Calculated properties

C4H5N3I2 (P-1) | r2SCAN+rVV10 | effective mass of electrons at an angle of 17° to the crystallographic a axis: 0.50 m₀ | effective electron mass at 17° to the b* axis: 1.7 m₀ | me* (⊥ ab): 38 m₀
Y2ZnIn2 (C2/m) | r²SCAN | density of states at the Fermi energy: 0.44 per eV per atom
MnPtSnO6 (P42nm) | r2SCAN+U | ⟨V_Bader⟩(Mn): 6.9 Å³ | ⟨V_Bader⟩(Pt): 12.3 Å³ | ⟨V_Bader⟩(Sn): 9.6 Å³ | ⟨V_Bader⟩(O): 11.3 Å³
CeIn3 (Pm-3m) | r²SCAN | volume: 25.9 Å3/atom; vs experiment: volume 25.80 Å³/atom (diffraction)
Sr2CuGe (P21/m) | r²SCAN | magnetic moment at the Ge site: 0.03 μB
YSc3 (P63/mmc) | r²SCAN | ωp: 2.62 eV | Fermi-surface rms average of vF: 2.93 ×10⁵ m/s | ρλ: 22.1 ×10⁻¹⁶ Ω m² | smallest intraband plasma frequency: 2.10 eV | maximum plasma frequency: 3.43 eV | ρ0λ along the best axis: 13.3 ×10⁻¹⁶ Ω m²
Cs3Sc3NpSe8 (R-3m) | r2SCAN+rVV10 | hole effective mass mh* in the (001) plane: 2.6 m₀ | hole effective mass along the c axis: 36 m₀
Li4ICl3 (Pmn21) | r²SCAN | mh* (∥ a): 1.3 m₀ | hole effective mass along the c axis: 13 m₀ | hole effective mass along the b axis: 17 m₀